Calculated properties

We ran rev-vdW-DF2 on BiAuOSe (space group Cmme) (on the lattice of YAuOSe) and found that its average DOS within approximately ±0.2 eV of the Fermi level is 0.030 states/eV per atom.

When CaAsH (space group P2$_{1}$/m, no. 11) is calculated with PBEsol (remark: without LO-TO splitting), the highest phonon wavenumber at q = 0 (without LO–TO splitting) is 1843 cm^-1.

We ran HSE06 on Al$_{2}$GeS (space group I$\bar{4}$2d, no. 122) (-0.5% (110) biaxial strain) and found that its a-axis lattice constant is 5.565 Å, its unit-cell edge length c is 11.27 Å, its ρ$_{calc}$ is 3.019 g/cc, its ⟨d$_{NN}$⟩ is 2.416 Å, its shortest Ge–neighbor distance in the first coordination shell is 2.419 Å and its maximum first-shell Ge–neighbour separation r$_{max}$ is 2.423 Å.

When AlSnTe$_{3}$ (space group P$\bar{3}$1m, no. 162) is calculated with r2SCAN+rVV10+SOC (remark: doubtful), the m$_{e}$* is 0.11 mₑ.

When PdAgO$_{2}$ (space group P6$_{3}$/mmc, no. 194) is calculated with MS1, the average DOS within approximately ±0.2 eV of the Fermi level is 0.702 states/eV per atom.

We ran HISS on Ir$_{4}$P$_{4}$Te$_{3}$S (space group R3, no. 146) (+1.5% (0001) biaxial strain) (remark: without LO-TO splitting) and found that its highest phonon wavenumber at q = 0 (without LO–TO splitting) is 426 cm^-1.

When InAl$_{4}$As$_{4}$Sb (space group R3m, no. 160) is calculated with r2SCAN, the a-axis lattice constant is 4.144 Å, the unit-cell edge length c is 50.86 Å, the ρ$_{calc}$ is 4.242 g/cc and the ⟨d$_{NN}$⟩ is 2.495 Å.

We ran PBEsol on tetragonal BaTiO$_{3}$ (biaxially strained by -2.4% in the (110) plane, cell otherwise fixed) and found that its softest optical mode frequency at q = 0 (negative if unstable) is 33.69 cm^-1, its relative permittivity ε$_{r}$ (electronic contribution, averaged over directions) is 6.515 and its orientationally averaged refractive index in the long-wavelength limit is 2.552. As measured, unstrained BaTiO3 (P4mm) has an electronic permittivity of 5.8 (from n squared) and a refractive index of 2.39 (single crystal, wavelength not explicitly stated).

We ran LDA on Sc$_{4}$Ge$_{2}$Br$_{3}$Cl (space group Cm, no. 8) and found that its theoretical energy band gap is 0.00 eV.

When ZrV$_{4}$W (space group F$\bar{4}$3m, no. 216) (at 9 gigapascals) is calculated with HSE06, the average DOS within approximately ±0.2 eV of the Fermi level is 1.025 states/eV per atom.

When LaAuZnGa$_{2}$ (space group I$\bar{4}$m2, no. 119) (lattice parameters set to LaCuZnGa$_{2}$ values) is calculated with PBEsol (remark: without LO-TO splitting), the highest phonon wavenumber at q = 0 (without LO–TO splitting) is 263 cm^-1.

We ran PET-MAD-S 1.6+D3(BJ) (machine-learned potential) on P$_{8}$SeS$_{3}$ (space group Cm, no. 8) and found that its V/N is 19.7 Å³/atom.

When WPt$_{5}$ (space group P$\bar{6}$2m, no. 189) (at 6 gigapascals) is calculated with r2SCAN, the softest optical mode frequency at q = 0 (negative if unstable) is 78.44 cm^-1.

We ran r2SCAN-L on Hf2GaP (space group P63/mmc) and found that its average DOS within approximately ±0.2 eV of the Fermi level is 0.383 states/eV per atom.

We ran optB88-vdW on ZrRu$_{4}$Zn$_{2}$Ge (space group P4/mmm, no. 123) and found that its average DOS within approximately ±0.2 eV of the Fermi level is 0.988 states/eV per atom.

We ran PET-OMat-S (machine-learned potential) on LaPdCuZn (space group R3m, no. 160) and found that its softest optical mode frequency at q = 0 (negative if unstable) is 85.35 cm^-1.

We ran SG4 on Bi2GeS (space group I-42d) (remark: doubtful: it relaxed to a cell whose proportions differ from the given one's by over 8%) and found that its softest optical mode frequency at q = 0 (negative if unstable) is -84.56 cm^-1.

When InGa$_{3}$As$_{4}$ (space group Pmm2, no. 25) (+1% (010) biaxial strain) is calculated with HSE06, the V/N is 24.6 Å³/atom.

When Na$_{3}$Ag$_{3}$Sb$_{2}$ (space group R$\bar{3}$m, no. 166) (uniaxial [0001] strain of +1%) is calculated with HSE06, the theoretical energy band gap is 0.79 eV.

We ran HSE12 on MgYAu$_{2}$Cd$_{2}$ (space group P$\bar{3}$m1, no. 164) (+1% (0001) biaxial strain) and found that its average DOS within approximately ±0.2 eV of the Fermi level is 0.371 states/eV per atom, its E$_{strained}$ − E$_{unstrained}$ is 2.610 meV/atom and its average in-plane normal stress (+ tensile, − compressive) is 1.966 GPa.

We ran MS2 on MgZrGa$_{2}$ (space group P4/mmm, no. 123) and found that its average DOS within approximately ±0.2 eV of the Fermi level is 0.303 states/eV per atom and its average Fermi velocity is 7.217 10⁵ m/s.

When B2Ru2Tb (space group I4/mmm, No. 139) (-1.5% [110] uniaxial strain) is calculated with LDA, the total magnetic moment per atom is 1.21 μB/atom.

We ran PBEsol on Ca$_{3}$STe$_{2}$ (space group I4/mmm, no. 139) (lattice parameters set to Sr$_{3}$STe$_{2}$ values) and found that its theoretical energy band gap is 1.81 eV.

When LiZn$_{2}$AlO$_{4}$ (space group I$\bar{4}$2m, no. 121) is calculated with LC-ωPBE, the theoretical energy band gap is 9.76 eV.

When SnGe$_{2}$Si$_{5}$ (space group Pmm2, no. 25) (-3.6% (100) biaxial strain) is calculated with GFN1-xTB (tight binding), the E$_{strained}$ − E$_{unstrained}$ is 24.65 meV/atom and the average in-plane normal stress (+ tensile, − compressive) is -4.329 GPa.

When CsRbLi$_{2}$SnSe$_{4}$ (space group P2, no. 3) is calculated with PET-OMAD-S+D3(BJ) (machine-learned potential), the V/N is 27.3 Å³/atom.

When Na$_{4}$BaSb$_{2}$ (space group R$\bar{3}$m, no. 166) is calculated with PBEsol, the V/N is 30.7 Å³/atom.

We ran BEEF-vdW on L12 TiIr$_{3}$ (space group Pm$\bar{3}$m, no. 221) and found that its V/N is 14.6 Å³/atom. In experiments on it, the volume is 14.21 Å³/atom (diffraction).

When AuBSe$_{2}$ (space group I$\bar{4}$2d, no. 122) is calculated with WC, the softest optical mode frequency at q = 0 (negative if unstable) is -36.68 cm^-1.

When Sr2Zn2O2SeTe (space group P3m1) is calculated with r2SCAN, the theoretical minimum direct band gap is 1.496 eV.

We ran MACE-MPA-0 (machine-learned potential) on WCuNi$_{2}$ (space group I$\bar{4}$m2, no. 119) and found that its softest optical mode frequency at q = 0 (negative if unstable) is 135.6 cm^-1.

We ran r2SCAN on RbBa$_{2}$TaO$_{5}$ (space group Immm, no. 71) (-0.8% (010) biaxial strain) and found that its E$_{strained}$ − E$_{unstrained}$ is 1.481 meV/atom and its average in-plane normal stress (+ tensile, − compressive) is -1.686 GPa.